rock-salt SnSe (Fm-3m), (110) surface, 12.6 Å film / HSE03 / EA: 3.94 eV; vs measured: SnSe (orthorhombic (GeS-type, Pnma)): electron affinity = 4.03 eV ((100) face, photoemission plus optical absorption)
YCuF₆ (R3̄), neutral Y antisite on the Cu site, simulation box of 32 atoms / MGGAC / net μ_spin per cell: 6 μ_B / largest atomic spin magnetic moment: 1.264 μ_B